DFT results

At the r2SCAN level, the PdPtCu (01-12) surface (P-3m1) shows a surface energy of 1.63 J/m^2.
According to r2SCAN, YInO2 (R-3m) has a density of 5.90 g/cm3, an energy relative to the most stable decomposition products of 317 meV per atom and a cohesive energy of the solid of 5.54 eV/atom.
According to VASP (r2SCAN) with the Fermi model, 32 nm of Si with 6×10²⁰ cm⁻³ P on 3×10¹⁷ cm⁻³ B, after 0.005 s at 1220 °C has a distance the dopant is driven in of 13.8 nm, an electrical sheet resistance of 138 Ω/sq, an inverse slope of the doping profile at the junction of 1.07 nm/decade and a surface active concentration C_act of 30.6 10¹⁹ cm⁻³.
According to r2SCAN, V2MoO8 (Cm) has a magnetization M of 0.00 Bohr magnetons per atom.
According to r2SCAN, CaZrTeO6 (P312) has a V/N of 13.7 Å^3/atom.
According to r2SCAN, antiperovskite Fe3SnC has a maximum magnetic moment on an individual atom of 2.20 μB, a magnetisation μ_0M of 0.00 T, a magnitude of the spin polarisation P at the Fermi energy of 0.0 % and an E(lowest non-FM order) − E(FM) of -63 meV per magnetic atom.
At the r2SCAN level, Mo2C (Pbcn) shows a density of 9.09 g/cm3, an energy relative to the most stable decomposition products of -28 meV per atom, a cohesive energy of the solid of 6.42 eV/atom and a total DOS at the Fermi energy of 0.51 per eV per atom. As measured, it has a density of 9.18 g/cm³ (β, orthorhombic). As measured, Mo2C (β, hexagonal, P63/mmc) has a cohesive energy of 7.18 eV per atom (atomization energy from thermochemical data at 298 K).
According to RPBE, Ag3Pd on Ag(111) at 150 °C and 100 Pa has an energy of the most favorable exchange with the second layer of -0.19 eV and an E_a(O + H) of 0.69 eV.
At the r2SCAN+rVV10 level, CaMgSn2O6 (R3) shows an average electron effective mass of 0.35 m₀.
According to r2SCAN, the Pd3TlH (100) surface (Pm-3m) has a surface energy of 1.26 J/m^2.
At the r2SCAN level, YCuPb (P6_3mc) shows a density of 8.89 g/cm3, an energy relative to the most stable decomposition products of 20 meV per atom, a cohesive energy of the solid of 4.12 eV/atom and a total DOS at the Fermi energy of 0.12 per eV per atom.
According to vdW-DF3-opt2, CsSb4O6I (P6/mmm) has a calculated lowest direct bandgap of 2.62 eV.
According to r2SCAN, baddeleyite-type ScOF has a ΔH_f of -4.09 eV/atom.
According to our DFT code (PBEsol), In2O3: In2O3 with 3 O removed, in charge state +2, structure 693f3b has an energy referenced to the starting point of -0.27 eV.
At the r2SCAN+rVV10 level, ScTe (Fm-3m) shows a ΔH_f of -1.29 eV/atom.
At the r2SCAN+rVV10 level, the Ba2PbB6O12 (10-14) surface (R-3) shows a surface energy of 0.51 J/m^2.
According to r2SCAN, the Ir2CuAl (110) surface (Fm-3m) has a surface energy of 2.24 J/m^2.
At the r2SCAN level, Cu2ZnCl4 (Fd-3m) shows a ΔH_f of -0.83 eV/atom.
At the r2SCAN+rVV10 level, LuI2 (P-3m1) shows a V/N of 33.8 Å^3/atom.
At the r2SCAN level, the Th3Ge2 (110) surface (P4/mbm) shows a surface energy of 1.46 J/m^2.
At the r2SCAN level, PuPdSi3 (I4mm) shows a V/N of 17.4 Å^3/atom.
At the PBE level, AlB2-type PuB2 shows a V/N of 11.4 Å^3/atom. In the lab, it shows a volume of 11.38 Å³/atom (diffraction).
At the r2SCAN level, BN: monolayer hexagonal BN with 1 C, 1 O and 1 H added, and 1 B and 2 N removed, structure 914904 shows an energy referenced to the starting point of -1.99 eV.
At the DFT code (r2SCAN) level, Si:Ga (N_Ga = 10^18.4 cm⁻³, T_growth = 850 °C) shows a common logarithm of the number of holes per cubic centimeter of 18.28, an acceptor ionization energy E_A of 0.0398 eV and a dopant chemical potential relative to saturation of -0.537 eV.